Lattice constant a: theory against experiment

### MgSc (Pm-3m)
| source | value | notes |
|---|---|---|
| LDA | 3.509 Å | calculated |
| measured | 3.594 Å | CsCl type, in two-phase alloy with 31.7 at.% Sc |
| measured | 3.597 Å | CsCl type, stoichiometric composition |

### Hf2Zn (I4/mmm)
| source | value | notes |
|---|---|---|
| r2SCAN | 3.233 Å | calculated |
| PBE | 3.238 Å | calculated |
| PBEsol | 3.191 Å | calculated |
| measured | 3.25 Å | MoSi2 type |

### Hg3PO4Cl (P213)
| source | value | notes |
|---|---|---|
| PBEsol | 8.341 Å | calculated |
| measured | 8.291 Å | X-ray diffraction |

### GdNi2B2C (I4/mmm)
| source | value | notes |
|---|---|---|
| PBEsol | 3.542 Å | calculated |
| PBE | 3.593 Å | calculated |
| measured | 3.588 Å | 298 K |
| measured | 3.575 Å | diffraction |

### Rh2Al5 (P63/mmc)
| source | value | notes |
|---|---|---|
| PBEsol | 7.879 Å | calculated |
| r2SCAN | 7.897 Å | calculated |
| measured | 7.893 Å | D8_11 |

### CIN (R3m)
| source | value | notes |
|---|---|---|
| HSE06+D3 | 7.07 Å | calculated |
| measured | 6.87 Å | hexagonal |

### LaPt2B (P6222)
| source | value | notes |
|---|---|---|
| PBE | 5.564 Å | calculated |
| measured | 5.522 Å | diffraction |

### Hf6FeSn2 (P-62m)
| source | value | notes |
|---|---|---|
| r2SCAN | 7.96 Å | calculated |
| measured | 7.901 Å | polycrystal, powder X-ray diffraction |

### AgBr (Fm-3m)
| source | value | notes |
|---|---|---|
| LDA | 5.587 Å | calculated |
| measured | 5.78 Å | cubic |
| measured | 5.755 Å | rock salt, 298 K |
| measured | 5.77 Å | sodium chloride structure, 298 K |

### Li2ZrTeO6 (R3)
| source | value | notes |
|---|---|---|
| PBE | 5.223 Å | calculated |
| r2SCAN | 5.161 Å | calculated |
| PBEsol | 5.173 Å | calculated |
| measured | 5.173 Å | diffraction |
| measured | 5.172 Å | X-ray diffraction |

### Sr2ZrMnO6 (Fm-3m)
| source | value | notes |
|---|---|---|
| PBE+U | 7.997 Å | calculated |
| measured | 7.84 Å | polycrystal, X-ray diffraction |

### zinc-blende MgTe
| source | value | notes |
|---|---|---|
| HSE06 | 6.463 Å | calculated |
| LDA | 6.382 Å | calculated |
| PBE | 6.508 Å | calculated |
| PBEsol | 6.44 Å | calculated |
| HSE06+D3 | 6.42 Å | calculated |
| r2SCAN | 6.462 Å | calculated |
| measured | 6.42 Å | zincblende |

### Y3CoGaS7 (P63)
| source | value | notes |
|---|---|---|
| PBEsol | 9.38 Å | calculated |
| measured | 9.547 Å | powder XRD |

### K5AuAs2 (P63/mmc)
| source | value | notes |
|---|---|---|
| PBEsol | 5.685 Å | calculated |
| measured | 5.73 Å | diffraction |

### chalcopyrite CuBS2
| source | value | notes |
|---|---|---|
| PBE | 5.031 Å | calculated |
| r2SCAN | 4.988 Å | calculated |
| HSE06 | 5.025 Å | calculated |
| PBEsol | 4.946 Å | calculated |
| measured | 5.044 Å | powder X-ray diffraction |

### chalcopyrite CuAlS2
| source | value | notes |
|---|---|---|
| LDA | 5.202 Å | calculated |
| PBEsol | 5.258 Å | calculated |
| r2SCAN | 5.293 Å | calculated |
| vdW-DF-cx | 5.283 Å | calculated |
| revPBE | 5.379 Å | calculated |
| HSE06 | 5.338 Å | calculated |
| PBE | 5.337 Å | calculated |
| PBE0 | 5.335 Å | calculated |
| measured | 5.323 Å | - |
| measured | 5.31 Å | experimental value quoted from Hahn et al. |